DFT results

According to r²SCAN, RbHgF4 (space group Cmmm) has a calculated smallest direct gap of 0.92 eV.
According to HSE06, AlCdKSb2 (space group Cmme, orthorhombic) has a calculated smallest direct gap of 0.58 eV.
According to HSE06, In3Cs2 (space group I4/mmm, tetragonal) has a calculated smallest direct gap of 0.18 eV.
At the HSE06 level, KMgSb (space group P4/nmm) shows a calculated smallest direct gap of 1.87 eV.
According to r²SCAN+rVV10, CrMn4S5 (space group I-4, tetragonal) has a calculated smallest direct gap of 0.57 eV.
According to HSE06, RbCuHfS3 (space group Cmcm) has a calculated smallest direct gap of 1.67 eV. In experiments on it, the band gap is 1.7 eV (powder, diffuse reflectance).
At the PBEsol level, Th3N4 (space group R-3m, rhombohedral) shows a calculated smallest direct gap of 1.79 eV.
At the r²SCAN+rVV10 level, PbHfO3 (space group P4mm) shows a calculated smallest direct gap of 3.04 eV. When PbHfO3 (perovskite, Pbam) is measured, the band gap is 3.4 eV (optical measurement).
According to HSE06, CuSiB6 (space group C2/m) has a calculated smallest direct gap of 1.54 eV.
At the r²SCAN level, AgNbO3 (space group P-62m) shows a calculated smallest direct gap of 2.48 eV. In the lab, AgNbO3 (Pbcm) shows a band gap of 2.8 eV (polycrystal, UV-vis absorption).
According to HSE06, MgLi2S2 (space group Pmn2_1, orthorhombic) has a calculated smallest direct gap of 4.53 eV and a mass density of 1.82 g/cm³.
At the HSE06 level, YOBr (space group I4/mmm, tetragonal) shows a calculated smallest direct gap of 5.87 eV.